Crystal & Symmetry & System & Theory & Remark & Result & experimental value \\
\hline
PdTe & Fm-3m & - & AM05 & - & DOS within ~0.2 eV of E$_{F}$ 0.634 states/eV per atom; avg. Fermi velocity v$_{F}$ 9.299 10⁵ m/s & - \\
Hg3S2Te & Cc & P1 order & AM05 & doubtful: it includes the strain energy of another functional's geometry & total energy with respect to the Imm2-ordered phase -0.904 meV/atom & - \\
Hg$_{2}$O$_{3}$Zn & Cmc2$_{1}$, orthorhombic & - & PBEsol & - & bulk modulus K 107 GPa & - \\
cubic BaO$_{3}$Pu & - & - & PBEsol+U & - & volume 17.1 Å³/atom & BaO3Pu (Pnma): volume = 16.84 Å³/atom (diffraction) \\
Au$_{4}$CaPt$_{2}$ & I4/mmm, tetragonal & uniaxial strain ∥ [110]: -2.4% & HSE06 & - & volume 18.5 Å³/atom & - \\
AlCoCuNi & Pmmm, orthorhombic & - & HSEsol & - & calculated E$_{gap}$ 0.00 eV & - \\
CuNaPS$_{4}$ & I$\bar{4}$, tetragonal & - & PBEsol & - & DOS within ~0.2 eV of E$_{F}$ 0.527 states/eV per atom; degree of spin polarisation around E$_{F}$ 1.38 % & - \\
cinnabar (HgS) & - & biaxial ε$_{∥}$ = +1.5%, (11$\bar{2}$0) plane & HSE06+D3 & doubtful: two programs disagree under rev-vdW-DF2 & calculated lowest direct band-gap energy E$_{dir}$ 2.685 eV & unstrained HgS (red HgS, P3121): band gap = 2.1 eV \\